r²SCANh predicts that Rb2SnO3 in Cmcm has a volume of 19.0 Å³/atom.
DFT (r2SCAN) gives Sm3CBi in Cmcm a volume of 26.0 Å³/atom.
DFT (r2SCAN) predicts that infinite-layer barium cuprate has a volume of 15.1 Å³/atom.
DFT (r2SCAN) predicts that Ra2AcBiO6 in P21 has a volume of 18.6 Å³/atom.
DFT (PBE) predicts that LaZr6S8 in R-3 has a volume of 22.6 Å³/atom.
Experimentally, Tl3PS4 (Pnma) has a volume of 26.53 Å³/atom (diffraction). DFT (r2SCAN) predicts that Tl3PS4 in R3m has a volume of 26.4 Å³/atom.
r²SCAN+rVV10 gives Rh2SbTe2 in C2/m a volume of 21.9 Å³/atom.
r²SCAN+U predicts that CuNiF6 in R32 has a volume of 10.9 Å³/atom.
In experiments on NaMnF3 (Pnma), the volume is 12.76 Å³/atom (diffraction). r²SCAN+U+rVV10 gives perovskite sodium trifluoromanganate a volume of 12.4 Å³/atom.
DFT (r2SCAN) predicts that Be5As2Se2 in P-4m2 has a volume of 15.8 Å³/atom.
r²SCAN+rVV10 gives TaW4S in P4/nmm a volume of 16.2 Å³/atom.
In the lab, Na3AlP2 (Ibam) shows a volume of 22.63 Å³/atom (diffraction). HSEsol predicts that Na3AlP2 in Ibam has a volume of 22.0 Å³/atom.
DFT (r2SCAN) gives rhodium(III) oxide hydroxide in R3m a volume of 9.3 Å³/atom.
DFT (r2SCAN) predicts that Ta3GeC in Pnma has a volume of 14.6 Å³/atom.
DFT (r2SCAN) predicts that Ca3Au4 in R-3 has a volume of 23.2 Å³/atom.
Experiment gives LuBO3 (R-3c) a volume of 11.31 Å³/atom (diffraction). DFT (r2SCAN) gives LuBO3 in Cm a volume of 10.3 Å³/atom.